* InSb (space group R-3m, no. 166), at a pressure of 2 GPa: r2SCAN meta-GGA density of states within about 0.2 eV of the Fermi level 0.534 states/eV per atom, mean Fermi velocity 12.63 10⁵ m/s
* willemite-II Si3N4 (space group I-43d): PET-OMAD-S (machine-learned potential) (remark: without LO-TO splitting) top optical phonon 911 cm⁻¹ [experimental value: Si3N4 (beta, P63/m): highest zone-centre phonon = 1045 cm⁻¹ (ceramic, 300 K, micro-Raman)]